First-principles data

According to DFT (LDA), a sheet of SnO [Pmn21, No. 31] (2 ML) has a cleavage energy of 0.3 J/m2.
At the revPBE level, Na2TaNbO6 [R3, No. 146] shows a formation energy of -2.5 eV/atom.
At the PET-MAD-S 1.6+D3(BJ) (machine-learned potential) level, a sheet of WSSe [P-3m1, No. 164] (3 ML) shows a cleavage energy of 0.5 J/m2.
As measured, Zr (α (hcp), P63/mmc) has a mean surface energy of 1.9 J/m². At the DFT-PBEsol level, the (0001) surface of ω-Zr [P6/mmm] (11.4 Å film) shows a surface energy of 2.2 J/m2.
At the PBE+D3(BJ) level, a sheet of TiSn2S6 [C2/m, No. 12] (2 ML) shows an ionization potential of 6.4 eV.
According to DFT (r2SCAN), YScTa2O8 [P2, No. 3] has a mean distance from Ta to its 6 nearest neighbours of 2.007 Å.
According to DFT (r2SCAN), neutral Va(Ru) in ZrRuO4 [Cmmm, No. 65] (24 atoms per supercell, pure elements as reference) (remark: doubtful: it includes the strain energy of another functional's geometry) has a formation energy of 5.5 eV.
Measurements on bulk CaCl2 (Pnnm) find a band gap of 10.5 eV (single crystal, XPS and quantum yield). At the DFT (r2SCAN) level, a (001)-oriented orthorhombic CaCl2 surface [Pnnm, No. 58] (8.2 Å thick film) shows a computed smallest direct gap of 5.889 eV.
According to optB88-vdW, VSnS4 [P2/m, No. 10] has a density of states within about 0.2 eV of the Fermi level of 0.464 states/eV per atom, a spin polarisation near the Fermi level of 56.61 % and a largest spin moment on one atom of 0.769 μB.
According to DFT (LDA), a (11-20)-oriented ordered Mg0.5Zn0.5Se surface [R3m, No. 160] (6.1 Å thick film) has an electron affinity of 3.8 eV.
In experiments on LaIrGe3 (I4mm), the band gap is 0 eV (a metal, no gap). At the revPBE level, LaIrGe3 [I4mm, No. 107] shows a computed band gap of 0.0 eV.
At the DFT-PBE level, LuAl2GaO6 [Cm, No. 8] shows a density of 5.717 g/cm³, a mean distance to the nearest neighbour of 1.841 Å, a lattice constant a of 12.64 Å, a lattice constant b of 3.143 Å, a lattice constant c of 5.903 Å and a β of the conventional cell of 102.3 °.
Measurements on the (110) surface of InP (F-43m) find a surface energy of 0.86 J/m² ((110) face, fracture surface energy). According to DFT-PBE, a (110)-oriented zincblende InP surface (12.6 Å thick film) has a surface energy of 0.6 J/m2.
According to DFT-PBEsol, CoCu2 [I4/mmm] (remark: without LO-TO splitting) has a highest zone-center phonon of 258 cm-1.
At the optB86b-vdW level, Pt2Mo-type VNi2 [Immm, No. 71] shows a density of states within about 0.2 eV of the Fermi level of 0.851 states/eV per atom and a mean Fermi velocity of 3.537 10⁵ m/s.
According to DFT-PBEsol, neutral Va(Si) (site 3 of 5) in ordered Ge0.25Si0.75 [R3, No. 146] (24 atoms/cell) has a mean outward shift of the defect site's first shell of neighbours of -0.370 Å and a largest shift of a host atom of 0.441 Å.